At the DFT (LDA) level, 4H-SZn (+0.75% biaxial strain in the (0001) plane) shows a mean electron effective mass of 0.16 m_e. In experiments on unstrained SZn (hexagonal (C6v)), the electron mass is 0.28 m_e (single crystal). At the SCAN level, GePt6Si2 [P-6] (-1% uniaxial strain along [0001]) shows a density of states within about 0.2 eV of the Fermi level of 0.192 states/eV per atom. According to DFT-PBEsol, AlAsIn2Sb2 [P3m1] (-1.2% biaxial strain in the (0001) plane) has a strain normal to the (0001) plane of 0.737 %. At the PET-MAD-S 1.6 (machine-learned potential) level, MoNTa [P4/nmm] (-1.6% uniaxial strain along [100]) shows a volume of 12.3 Å³/atom. Experimentally, unstrained MoNTa (P4/nmm) has a volume of 12.34 Å³/atom (diffraction). According to DFT (r2SCAN), GeS [F-43m] (at 2 GPa) has a density of states within about 0.2 eV of the Fermi level of 0.157 states/eV per atom, a mean Fermi velocity of 3.530 10⁵ m/s and an enthalpy relative to the rocksalt structure of 406.4 meV/atom. At the r2SCAN+D3(BJ) level, Se2Sn [Ibam] shows a lattice constant a of 6.366 Å, a lattice constant b of 9.308 Å, a lattice constant c of 6.652 Å, a density of 4.662 g/cm³, a mean distance to the nearest neighbour of 2.553 Å and a shortest distance from Se to its first shell of neighbours of 2.553 Å. Measurements on Se2Sn (trigonal, P-3m1) find a density of 6.01 g/cm³. At the DFT (LDA) level, PtS2Se2Ti [P2/m] (on the lattice of HfPtS2Se2) (remark: doubtful: the gap is so narrow that the bands may be crossed or inverted) shows a calculated smallest direct gap of 0.258 eV. At the SevenNet-0 (machine-learned potential) level, GaN [Fm-3m] (on the lattice of ScN) shows an elastic constant C11 of 123.1 GPa, an elastic constant C12 of 162.4 GPa and an elastic constant C44 of 144.2 GPa. At the MACE-MPA-0 (machine-learned potential) level, LiO6RbTa2 [R3m] shows a bulk modulus of 135 GPa. At the r2SCAN+D3(BJ)-ATM level, GaSSeTl [P3m1] (remark: doubtful: the gap is so narrow that the bands may be inverted) shows a hole mass (harmonic mean over directions) of 0.102 m_e. According to DFT-PBEsol, Ti4CrN5 [Immm] has a density of states within about 0.2 eV of the Fermi level of 0.420 states/eV per atom, a spin polarisation near the Fermi level of -2.11 % and a largest spin moment on one atom of 2.066 μB. At the DFT-PBEsol level, Cd2SSe [P4/nmm] shows a density of 6.599 g/cm³, a mean distance to the nearest neighbour of 2.696 Å, a lattice constant a of 3.910 Å, a lattice constant c of 11.06 Å and a mean distance from the Cd site to its 6 nearest neighbours of 2.765 Å.